Computed values

Crystal; Symmetry; Case; Method; Result; expt.
Al3InP3Sb (11-20); R3m, No. 160; d_slab = 4.1 Å; optPBE-vdW; theoretical smallest direct gap 2.026 eV; -
WMoS3Se; Pmc21; sheet, 3 layers; r²SCAN+D3(BJ)-ATM; theoretical smallest direct gap 1.061 eV; -
hafnium zirconium titanium sulfide Hf2ZrTi2S10; C2/m, No. 12; 2D sheet, 2L; rev-vdW-DF2; theoretical smallest direct gap 0.448 eV; -
magnesium tin oxide MgSnO2; Ama2, No. 40; -; HSE06; theoretical smallest direct gap 3.219 eV; -
Rb2MgCdF6; Fm-3m; (110) surface, 9.0 Å film; r²SCAN+D3(BJ)-ATM; theoretical smallest direct gap 3.356 eV; -
TiGeN2O (010); Cc, No. 9; d_slab = 12.0 Å; r²SCAN; theoretical smallest direct gap 2.266 eV; -
lead tin selenide PbSnSe2; R3m, No. 160; 2D sheet, 1 ML; HISS; theoretical smallest direct gap 1.636 eV; -
actinium thallium selenide AcTlSe2; R-3m, No. 166; (11-20) surface, d_slab = 11.3 Å; HSE06; theoretical smallest direct gap 1.939 eV; -
mercury zinc sulfide HgZn2S3; Cmc21, No. 36; (110) surface, d_slab = 7.6 Å; r²SCAN+D4; theoretical smallest direct gap 2.220 eV; -
strontium zinc bismuth hydride SrZnBiH; P3m1, No. 156; (11-20) surface, d_slab = 6.7 Å; r²SCAN; theoretical smallest direct gap 1.587 eV; -
CsRb4Br5; I4/mmm; -; SCAN+rVV10; theoretical smallest direct gap 4.659 eV; -
BiCdS2Cl (010); C2/m, No. 12; d_slab = 7.9 Å; HSE06; theoretical smallest direct gap 2.947 eV; -
lutetium bismuth oxide LuBiO3; R3c, No. 161; -; HSE06; theoretical smallest direct gap 4.638 eV; -
MgZn2Te3; C2221; (110) surface, 5.9 Å film; HLE16; theoretical smallest direct gap 2.864 eV; -
silver zinc gallium sulfide AgZn2GaS4; I-42m, No. 121; (100) surface, d_slab = 13.7 Å; HISS; theoretical smallest direct gap 2.936 eV; -
Bi3Te2Se2; C2/m; (110) surface, 8.3 Å film; TASK; theoretical smallest direct gap 0.350 eV; -
Mg2CuInS4; I-42m; -; HSEsol; "theoretical smallest direct gap 2.379 eV; hole mass (harmonic mean over directions) 0.668 m_e"; -
Rb2CdO2; Pbcn; (001) surface, 6.3 Å film; HSE06; theoretical smallest direct gap 1.807 eV; -
Zr2N2O; C2/m, No. 12; -; HSE06; theoretical smallest direct gap 3.130 eV; -
Hg2MgSeTe2 (010); Cm, No. 8; d_slab = 9.0 Å; HISS+SOC; theoretical smallest direct gap 2.047 eV; -
Tl3SeF; P21/m, No. 11; -; HSEsol; theoretical smallest direct gap 1.406 eV; -
CdInSbSe; R3m; (11-20) surface, 6.7 Å film; r²SCAN; theoretical smallest direct gap 1.374 eV; -
CdZn3S4; R3m; (11-20) surface, 7.7 Å film; HISS; theoretical smallest direct gap 3.800 eV; Cd0.25Zn0.75S (alloy, P63mc): band gap = 3.2 eV (film, optical absorption)
Ag2ClBr (100); Fmm2, No. 42; d_slab = 16.8 Å; mTASK; theoretical smallest direct gap 3.259 eV; -